HSE06 hybrid DFT predicts that zinc indium selenide (ZnIn2Se4) (I-4) ((001) biaxial strain, ε_∥ = -1%) has a theoretical largest spacing between adjacent energy levels near the Fermi level of 1.975 eV and a theoretical gap between the highest occupied and lowest unoccupied levels of 1.975 eV. In the lab, unstrained ZnIn2Se4 (defect chalcopyrite, I-4) shows a band gap of 1.82 eV (photoelectric). PBE0@PBE predicts that a sheet of In2SeS has a theoretical largest spacing between adjacent energy levels near the Fermi level of 3.294 eV and a theoretical gap between the highest occupied and lowest unoccupied levels of 3.294 eV. PBEsol+D3 gives lithium indium oxide (LiInO2) (P4/nmm) (+1.5% biaxial strain in the (001) plane, indexed on the ordered cell) a theoretical largest spacing between adjacent energy levels near the Fermi level of 1.248 eV and a theoretical gap between the highest occupied and lowest unoccupied levels of 1.248 eV. Experiment gives unstrained LiInO2 (tetragonal, I41/amd) a band gap of 4.0 eV (powder, UV-vis diffuse reflectance). HSE06 hybrid DFT predicts that MoSeTe (P-6m2) has a theoretical largest spacing between adjacent energy levels near the Fermi level of 0.941 eV and a theoretical gap between the highest occupied and lowest unoccupied levels of 0.941 eV. DFT (PBEsol) gives a neutral Ga monovacancy (site 1 of 4) in Ga4AlAs5 (R3m) (supercell size: 40 atoms) a theoretical largest spacing between adjacent energy levels near the Fermi level of 0.447 eV and a theoretical gap between the highest occupied and lowest unoccupied levels of 0.000 eV. Experiment gives Al0.2Ga0.8As (alloy, F-43m) a band gap of 1.7 eV (film, host layers of quantum well solar cell). rev-vdW-DF2 gives Be substituting for B (site 1 of 2) in BN (P-6m2) (1 in 18) a theoretical largest spacing between adjacent energy levels near the Fermi level of 4.199 eV and a theoretical gap between the highest occupied and lowest unoccupied levels of 0.000 eV. When undoped BN (P-6m2) is measured, the optical gap is 6.04 eV (deep-UV cryogenic micro-photoluminescence of the exciton). DFT (PBE) predicts that Ga3AlP2As2 (P3m1) has a theoretical largest spacing between adjacent energy levels near the Fermi level of 1.103 eV and a theoretical gap between the highest occupied and lowest unoccupied levels of 1.103 eV. DFT (PBEsol) predicts that a neutral Ni monovacancy in hexagonal cesium nickel fluoride (P63/mmc) (supercell size: 30 atoms) (remark: doubtful) has a theoretical largest spacing between adjacent energy levels near the Fermi level of 1.246 eV and a theoretical gap between the highest occupied and lowest unoccupied levels of 0.065 eV. HSE06+D3(BJ) predicts that Si substituting for B in GaAl2BAs4 (Pm) (1-in-4 replacement) (remark: doubtful: the run may have ended in a false, metastable or unconverged electronic or spin state) has a theoretical largest spacing between adjacent energy levels near the Fermi level of 0.620 eV, a theoretical gap between the highest occupied and lowest unoccupied levels of 0.000 eV, a net spin magnetisation per cell of 0.000 μ_B and a highest spin moment of any atom of 0.000 μ_B. HSE06 hybrid DFT gives a neutral S monovacancy (site 1 of 2) in a sheet of Ga4TeSeS2 (supercell size: 32 atoms) a theoretical largest spacing between adjacent energy levels near the Fermi level of 1.520 eV and a theoretical gap between the highest occupied and lowest unoccupied levels of 1.520 eV. HSE06 hybrid DFT gives InGaAl2O6 (Cm) a theoretical largest spacing between adjacent energy levels near the Fermi level of 4.193 eV and a theoretical gap between the highest occupied and lowest unoccupied levels of 4.193 eV. DFT-LDA gives a neutral Y vacancy in YSc2InN4 (I4/mmm) (32-atom cell) (remark: doubtful: the moment doesn't fit the electron count, so bands are partly filled on this k-mesh) a theoretical largest spacing between adjacent energy levels near the Fermi level of 0.591 eV and a theoretical gap between the highest occupied and lowest unoccupied levels of 0.000 eV. HSE03 gives ScInN2 (P2/m) a theoretical largest spacing between adjacent energy levels near the Fermi level of 2.517 eV and a theoretical gap between the highest occupied and lowest unoccupied levels of 2.517 eV. HSEsol gives zinc metasilicate (ZnSiO3) (Imm2) a theoretical largest spacing between adjacent energy levels near the Fermi level of 4.371 eV and a theoretical gap between the highest occupied and lowest unoccupied levels of 4.371 eV. PBE0@PBE predicts that a neutral O monovacancy (site 2 of 4) in LaAlTa2O8 (C2) (supercell size: 36 atoms) has a theoretical largest spacing between adjacent energy levels near the Fermi level of 3.502 eV and a theoretical gap between the highest occupied and lowest unoccupied levels of 2.644 eV. mBJ gives GeSiO4 (Cmmm) a theoretical largest spacing between adjacent energy levels near the Fermi level of 4.381 eV and a theoretical gap between the highest occupied and lowest unoccupied levels of 4.381 eV. DFT (PBEsol) predicts that Ga16GeAs15 (I-43m) has a theoretical largest spacing between adjacent energy levels near the Fermi level of 0.341 eV and a theoretical gap between the highest occupied and lowest unoccupied levels of 0.000 eV. HSE06@PBE gives ZrSn2GeO8 (I-4) a theoretical largest spacing between adjacent energy levels near the Fermi level of 3.493 eV and a theoretical gap between the highest occupied and lowest unoccupied levels of 3.493 eV. PBE+D3(BJ) gives KBe2BO3F2 (R32) a theoretical largest spacing between adjacent energy levels near the Fermi level of 6.272 eV and a theoretical gap between the highest occupied and lowest unoccupied levels of 6.272 eV. Experiment gives it an optical gap of 8.43 eV (UV absorption edge). mBJ gives In3PAs2 (P3m1) a theoretical largest spacing between adjacent energy levels near the Fermi level of 0.868 eV and a theoretical gap between the highest occupied and lowest unoccupied levels of 0.868 eV. Experiment gives In3PAs2 (alloy, F-43m) a band gap of 0.7 eV (0 K, transmission edge and photoluminescence). HSE06 hybrid DFT gives Ge2Si5 (P1) a theoretical largest spacing between adjacent energy levels near the Fermi level of 1.127 eV and a theoretical gap between the highest occupied and lowest unoccupied levels of 1.127 eV. vdW-DF-cx gives Si substituting for Ga (site 1 of 2) in InGa2Al3As6 (Pm) (1 in 4) a theoretical largest spacing between adjacent energy levels near the Fermi level of 0.495 eV and a theoretical gap between the highest occupied and lowest unoccupied levels of 0.000 eV. HSE06@PBE predicts that a neutral Se monovacancy in WSeTe (P63mc) (supercell size: 24 atoms) has a theoretical largest spacing between adjacent energy levels near the Fermi level of 0.945 eV and a theoretical gap between the highest occupied and lowest unoccupied levels of 0.945 eV. r2SCAN+D3(BJ) predicts that Al substituting for Ti in ZnTiO3 (Pna21) (1 in 8) has a theoretical largest spacing between adjacent energy levels near the Fermi level of 3.085 eV and a theoretical gap between the highest occupied and lowest unoccupied levels of 0.000 eV. As measured, undoped ZnTiO3 (R-3) has a band gap of 3.06 eV.